According to PBEsol, CoSn in Pm$\bar{3}$m has a net spin moment of 0.3 μB per atom.
At the vdW-DF2 level, Ce$_3$Te$_4$ in I$\bar{4}$3d shows a net spin moment of 0.6 μB per atom.
According to r2SCAN, LaNiO6Br in P312 (spins parallel) has an atomic volume of 13 Å³ per atom.
According to PBEsol, rhombohedral LaAlO3 in R-3c (remark: doubtful: the cell is unstable against strain in DFT) has a bulk modulus of 199 GPa. In the lab, it shows a bulk modulus of 177 GPa (rhombohedral perovskite, XRD).
According to rev-vdW-DF2, MoTe$_4$V in P$\bar{3}$m1 (+2% biaxial strain in the (0001) plane, other dimensions held) has a net spin moment of 0.1 μB per atom.
According to rVV10, C$_{12}$H$_{10}$Cl$_2$ZnN$_2$O$_4$ in P$\bar{1}$ (+1.5% uniaxial strain along [100]) has a conduction-band effective mass of 3.05 m₀.
At the HSE06+D3 level, C3H5N9 in P-1 (-1% biaxial strain in the (001) plane) shows a first-shell N bond distance (max.) of 1.438 Å and an out-of-plane strain normal to (001) of 0.948 %.
At the r2SCAN level, WMo11 in Immm (+3.6% shear strain between [001] and [010]) shows a density of states N(E) averaged over approximately E$_F$ ± 0.4 eV of 0.583 states/eV per atom, a strain energy E$_s$ of 7.264 meV atom⁻¹ and a τ$_{shear}$ of 4.074 GPa.
According to PET-MAD-S 1.6 (machine-learned potential), Al$_8$CoNiRh$_6$ in I4/mmm (+3% biaxial strain in the (001) plane) has a strain energy E$_s$ of 23.00 meV atom⁻¹ and an average in-plane stress (tensile positive) of 9.222 GPa.
According to rev-vdW-DF2, AlSbSe in P2$_1$/m (on the lattice of AlAsSe) has a bulk modulus of 32 GPa.
At the HSE06 level, PbS in P6$_3$mc (+2% biaxial strain in the (0001) plane, other dimensions held) shows a calculated lowest direct band-gap energy E$_{dir}$ of 0.766 eV. When unstrained PbS (rocksalt, Fm-3m) is measured, the smallest direct gap is 0.41 eV (300 K, direct).
At the mBEEF level, Ni$_4$Zn$_2$Zr$_3$ in C2/m (remark: doubtful: it includes the strain energy of another functional's geometry) shows a formation enthalpy of -0.4 eV per atom.
At the RPA@r2SCAN level, argyrodite BrLi$_6$O$_5$P (remark: doubtful: it includes the strain energy of another functional's geometry) shows a formation enthalpy of -2.4 eV per atom.
According to HSE06+D3, Br$_4$GaHg in P$\bar{1}$ (+4.5% biaxial strain in the (001) plane) has an atomic volume of 36 Å³ per atom.
At the SevenNet-l3i5 (machine-learned potential) level, Sc2Se3 in R-3 shows a bulk modulus of 47 GPa.
At the BEEF-vdW level, rhombohedral Bi in R$\bar{3}$m (+1.5% shear strain between [1-100] and [11-20]) shows a strain energy E$_s$ of 0.408 meV atom⁻¹ and a τ$_{shear}$ of 0.251 GPa.